Simulation summary

Crystal, Space group, Functional, Result, experiment
MnSiW, Cmcm, DFT (r2SCAN), volume 12.6 Å³ per atom, -
P2ThU, R-3m, DFT (PBE), volume 23.4 Å³ per atom, -
BaPS3, P21/c, DFT (r2SCAN), density 3.32 g/cm³; energy above competing phases -66 meV/atom; cohesive energy 4.25 eV/atom, -
WMo2Se6, P-62m, hybrid DFT (HSE06), calculated least direct gap 1.78 eV, -
cubic rubidium tantalate, -, r²SCAN+rVV10, magnetic moment 0.00 μB per atom, -
Hf2N4Ti, Fd-3m, "an optimally tuned hybrid (PBE-based, with a spin-orbit correction)", "calculated excess of the least direct gap over the band gap, by the optimally tuned hybrid 0.09 eV", -
La2CoCrO6, R-3, DFT (r2SCAN), magnetic moment 0.30 μB per atom, -
GdNiAs, P63/mmc, DFT (r2SCAN), magnetic moment 2.40 μB per atom, -
As2Mn, P21/c, DFT (r2SCAN), volume 18.7 Å³ per atom, -
Al3CrO6, P-1, r²SCAN+U, density 4.31 g/cm³; energy above competing phases 12 meV/atom, -
Co9Ni8Th2, C2/m, DFT (r2SCAN), volume 12.8 Å³ per atom, -
calcium hydroxide bromide (Ca(OH)Br), P63mc, G0W0 with the Bethe-Salpeter equation (from r²SCAN), calculated binding energy of the exciton that the optical gap counts 0.50 eV, -
AlCo4Y, P6222, DFT (r2SCAN), formation energy -0.21 eV per atom, -
SiAs2, Fmm2, r²SCAN+rVV10, formation energy 0.03 eV per atom, "SiAs2 (Pbam): formation enthalpy = -11.1 kJ/mol (298 K, direct synthesis drop calorimetry)"
Pt3Si, Pm-3m, DFT (r2SCAN), density 17.44 g/cm³; energy above competing phases 266 meV/atom; cohesive energy 5.74 eV/atom; states at Fermi level 0.34 per eV per atom, "Pt3Si (α, low-temperature, GePt3 type, C2/m): density = 17.56 g/cm³"
CuRbSe, Cmcm, DFT (r2SCAN), density 4.12 g/cm³; energy above competing phases 60 meV/atom; cohesive energy 3.16 eV/atom, -
Mn2Co2Ga, R-3m, DFT (r2SCAN), magnetic moment 0.00 μB per atom, -
lutetium oxybromide (LuOBr), P4/nmm, hybrid DFT (HSE06), calculated least direct gap 5.60 eV, -
C2Cl5N, P21/m, DFT (r2SCAN), magnetic moment 0.00 μB per atom, -
calcium pyrosulfate (CaS2O7), P21, DFT (PBE), volume 17.7 Å³ per atom, -
H4Mg2Os, Cmcm, r²SCANh, magnetic moment 0.00 μB per atom, -
Pb3Tc4O12, P4/mmm, DFT (r2SCAN), magnetic moment 0.00 μB per atom, -
CdCl2O5V2, C2/m, hybrid DFT (HSE06), calculated band gap 1.54 eV, -
F5FeLi, C2/c, a test of r²SCAN+U's magnetic order (no splitting calculated), mean altermagnetic splitting in HSE06 0.000 eV, -